orthorhombic Ta2O5 (ditantalum pentoxide) (Cmmm, no. 65), uniaxially strained by +1% along [010] by DFT-PBE => cell volume per atom 14.2 Å3/atom; vs experiment: unstrained Ta2O5 (Pmmm): volume 12.73 Å³/atom (diffraction)
tetragonal PbCdO2 (P4mm, no. 99) by rev-vdW-DF2 => enthalpy of formation -1.03 eV per atom
monoclinic HfPtSe2Te2 (P2/m, no. 10), under 6 GPa by DFT-r2SCAN => longest Pt–neighbour distance in the first coordination sphere 2.759 Å, volume change -14.20 %
ScYO3 (P63/mmc), at 6 GPa by DFT-PBE (remark: doubtful) => conduction-band effective mass 0.54 m_0